Calculated properties

Calculations on ordered AlAs₀.₅Sb₀.₅ (space group P3m1, no. 156) ((0001) in-plane biaxial strain of -2%) with DFT-r2SCAN yield a mean atomic volume of 25.3 A^3/atom.
With PW91, we obtain for rock salt AgF (space group Fm3̄m, no. 225) a mean atomic volume of 15.7 A^3/atom. Experimentally, it has a volume of 14.89 Å³/atom (diffraction).
Calculations on CuLiH₂ (space group P4/mmm, no. 123) with DFT-PBEsol yield a mean atomic volume of 7.7 A^3/atom.
With DFT-PBEsol, we obtain for TaZrSiGe (space group Pmm2, no. 25) a mean atomic volume of 17.0 A^3/atom.
With DFT-PBEsol, we obtain for Ge (space group I4/mmm, no. 139) (optimized from an Immm cell) a mean atomic volume of 18.3 A^3/atom. Experiment gives Ge (Fd-3m) a volume of 22.64 Å³/atom (298 K, diffraction).
With DFT-PBEsol, we obtain for FeLa₂CaO₆ (space group R3̄, no. 148) a mean atomic volume of 12.6 A^3/atom.
With rigid-ion Morse (force field), we obtain for ZrGeO4 (space group Cmmm) (+2% uniaxial strain along [100]) a mean atomic volume of 11.1 A^3/atom. In experiments on unstrained ZrGeO4 (I41/a), the volume is 10.41 Å³/atom (diffraction).
Calculations on ordered GaSb₀.₇₅P₀.₂₅ (space group P4̄3m, no. 215) with DFT-PBEsol yield a mean atomic volume of 26.3 A^3/atom.
Calculations on ZrO2 (space group P42/nmc) (+1.5% biaxial strain in the (001) plane) with DFT-PBE yield a mean atomic volume of 11.8 A^3/atom. In the lab, unstrained ZrO2 (P42/nmc) shows a volume of 11.13 Å³/atom (diffraction).
With DFT-PBE, we obtain for ZrNbN2 (space group P-6m2) a mean atomic volume of 11.3 A^3/atom.
Calculations on ordered GeSe₀.₅Te₀.₅ (space group R3̄m, no. 166) with SCAN yield a mean atomic volume of 24.1 A^3/atom.
With MACE-MPA-0 (machine-learned potential), we obtain for CoCuAl2 (space group P4/mmm) (+3% uniaxial strain along [001]) a mean atomic volume of 12.4 A^3/atom.
With revPBE, we obtain for In2PAs (space group P-4m2) a mean atomic volume of 28.4 A^3/atom.
Calculations on BaAg₄SrO₄ (space group C2, no. 5) with DFT-PBE yield a mean atomic volume of 19.5 A^3/atom.
Calculations on ordered Ge₀.₅Si₀.₅O₂ (space group Cmmm, no. 65) ((001) in-plane biaxial strain of -1%) with DFT-PBEsol yield a mean atomic volume of 8.6 A^3/atom.
With rev-vdW-DF2, we obtain for fluorite CaF₂ a mean atomic volume of 13.6 A^3/atom. Experiment gives it a volume of 13.59 Å³/atom (diffraction).
Calculations on Sn₂Cu₃Ni₃ (space group Amm2, no. 38) with MACE-MPA-0 (machine-learned potential) yield a mean atomic volume of 13.6 A^3/atom.
With CHGNet 0.3.0 (machine-learned potential), we obtain for gamma-Zn₈Ag₅ (under uniaxial strain of +1.5% in the [111] direction) a mean atomic volume of 16.2 A^3/atom. Experiment gives unstrained Zn8Ag5 (I-43m) a volume of 15.62 Å³/atom (diffraction).
Calculations on WS3 (space group P4/nmm) with DFT-r2SCAN (remark: doubtful: it relaxed to a cell whose proportions differ from the given one's by over 8%) yield a mean atomic volume of 30.2 A^3/atom.
With DFT-r2SCAN, we obtain for cubic ScN a mean atomic volume of 11.5 A^3/atom. In the lab, it shows a volume of 10.94 Å³/atom (diffraction).
Calculations on ordered Cd₀.₅Zn₀.₅O (space group Cm, no. 8) (under uniaxial strain of -0.5% in the [010] direction) with PET-MAD-S 1.6 (machine-learned potential) yield a mean atomic volume of 13.8 A^3/atom.
With DFT-PBE, we obtain for Mn3Fe9Co4 (space group Pmmm) (+0.75% uniaxial strain along [001]) a mean atomic volume of 11.4 A^3/atom.
With PET-OMat-S (machine-learned potential), we obtain for ZnAg₂O₂ (space group P2₁/c, no. 14) ((100) in-plane biaxial strain of +2%) a mean atomic volume of 15.2 A^3/atom.
With DFT-r2SCAN, we obtain for Fe2CoNi2 (space group I4mm) a mean atomic volume of 11.3 A^3/atom.